tetragonal SnP was studied in LDA (VWN), where its DOS within ~0.2 eV of EF equals 0.249 states/eV per atom and its average electron speed at the Fermi level equals 13.57 10⁵ m/s.
Ag2AlGaTe4 (I-4) was studied in GGA-PBEsol, where its density equals 5.718 g/cm³, its mean nearest-neighbour (NN) spacing equals 2.662 Å, its unit cell dimension a equals 6.277 Å, its c-axis lattice parameter equals 12.13 Å, its mean separation ⟨d⟩ between gallium and its 4 closest neighbors equals 2.638 Å and its mean separation ⟨d⟩ between aluminum and its 4 closest neighbors equals 2.635 Å.
Within GGA-PBE, AlB₂P₃ (I4̄m2, tetragonal) is found to have a volume of 14.5 Å³/atom.
Within r²SCAN, Os₂Al₃ (I4/mmm, tetragonal) is found to have a DOS within ~0.2 eV of EF of 0.332 states/eV per atom, a free-carrier plasma energy averaged over all directions of 4.412 eV, a Drude plasma frequency for light polarized in the basal plane of 5.083 eV, a ħω_p,c of 2.595 eV, a direction-averaged resistivity scaling figure of merit (ρ0λ) of 16.03 10⁻¹⁶ Ω m² and an ab-plane ρ × λ of 12.37 10⁻¹⁶ Ω m².
HfNbC2 (P4/mmm) was studied in GGA-PBE, where its volume equals 11.9 Å³/atom.
Ag₃Rh (P6̄m2, hexagonal) (constrained to the Ru₃Rh lattice) was studied in LDA (remark: doubtful), where its spin polarization P close to the Fermi level equals -15.04 % and its largest on-site spin moment equals 0.182 μB.
ordered Li₂Te₀.₇₅S₀.₂₅ (Pm3̄m, cubic) was studied in GGA-PBEsol, where its conduction-band effective mass equals 0.34 m_e.
Within GGA-PBE, Al₃P₂As (P3m1, trigonal) is found to have a harmonic mean of the directional hole effective masses of 0.308 m_e, a polycrystalline shear modulus in the Voigt-Reuss-Hill approximation of 44.31 GPa, an isotropic Young's modulus in the Voigt–Reuss–Hill (VRH) scheme of 111.6 GPa, an elastic tensor component C11 of 144.4 GPa and an elastic tensor component C12 of 48.02 GPa.
Within GGA-PBEsol, In₂AlAs₃ (I4̄m2, tetragonal) is found to have an elastic tensor component C33 of 85.42 GPa, an elastic tensor component C44 of 39.58 GPa, a Poisson's ratio νH in the Hill approximation of 0.287, a hardness (Vickers, empirical estimate) of 4.564 GPa, a longitudinal sound velocity vl (polycrystalline) of 4.468 km/s and a shear sound speed (polycrystalline) of 2.443 km/s.
Within GGA-PBEsol, kotulskite (PdTe) is found to have a volume of 21.0 Å³/atom. Experimentally, it has a volume of 21.17 Å³/atom (diffraction).
Within GGA-PBE, Al₃P₂N (P3m1, trigonal) (remark: doubtful: the gap is so narrow that the bands may be crossed or inverted) is found to have a theoretical minimum direct band gap of 0.084 eV.
Within GGA-PBEsol, Ta₃TiC₄ (Cmmm, orthorhombic) is found to have a room-temperature resistivity of 15.2 micro-ohm cm.
LaYO₃ (P3m1, trigonal) (at p = 3 GPa) was studied in PET-MAD-S 1.6 (machine-learned potential), where its volume equals 14.6 Å³/atom.
Within r²SCAN, Ge2SiC (P-4m2) (+3% biaxial strain in the (001) plane) is found to have a DOS within ~0.2 eV of EF of 0.039 states/eV per atom, a strain-induced change in total energy of 18.61 meV/atom and a ⟨σ∥⟩ (tension positive) of 5.891 GPa.
Within GGA-PBEsol, NbRuSi (F4̄3m, cubic) is found to have a lowest ω_opt(Γ) (< 0 if imaginary) of 201.3 cm⁻¹.
Within GGA-PBEsol, TiTaSi₂ (R3̄m, rhombohedral) (remark: without LO-TO splitting) is found to have a top zone-centre optical mode of 396 cm⁻¹.
Within optB88-vdW, β-cristobalite SiO₂ (I4̄2d, tetragonal) (-1.5% equibiaxial strain in (110)) is found to have a volume of 14.0 Å³/atom. Experimentally, unstrained SiO2 (P3221) has a volume of 13.03 Å³/atom (diffraction).
Within HSE, KO3Br (R3m) (+3.6% biaxial strain in the (0001) plane, other dimensions held) (remark: doubtful: the step to a band edge, which was taken from another method's bands, may not hold here) is found to have a theoretical band-gap energy of 5.41 eV.
Within AM05, HfSiC₂ (P3m1, trigonal) (at p = 2 GPa) is found to have a theoretical minimum direct band gap of 1.310 eV.
half-Heusler TiCoSb (at p = 2 GPa) was studied in PET-OMAD-S (machine-learned potential), where its lowest ω_opt(Γ) (< 0 if imaginary) equals 237.3 cm⁻¹, its κl,avg (300 K) equals 19.28 W m-1 K-1 and its average lattice thermal conductivity of the isotopically pure crystal at room temperature equals 19.65 W m-1 K-1. Measurements on TiCoSb (F-43m) at ambient pressure find a thermal conductivity of 25 W/(m K) (300 K).
cubic KTaO₃ (+2% equibiaxial strain in (001)) was studied in PW91, where its volume equals 13.5 Å³/atom. In the lab, unstrained KTaO3 (Pm-3m) shows a volume of 12.69 Å³/atom (298 K, diffraction).
CsCl-type RuTi was studied in GGA-PBE, where its K0 equals 215 GPa.
Within PET-OMat-S (machine-learned potential), antifluorite Mg₂Si ([111] axis strained uniaxially by +2.4%) is found to have a strain-induced change in total energy of 3.889 meV/atom and a σ (uniaxial, tension positive) of 2.286 GPa.
Within GGA-PBEsol, bcc Rb is found to have a unit cell dimension a of 5.570 Å, a density of 1.643 g/cm³, a mean nearest-neighbour (NN) spacing of 4.824 Å, a shortest Rb–neighbor distance in the first coordination shell of 4.824 Å and a maximum first-shell bond length around rubidium of 4.824 Å. Experimentally, it has a = 5.62 Å (bcc, A2, 100 K) and a density of 1.52 g/cm³ (bcc).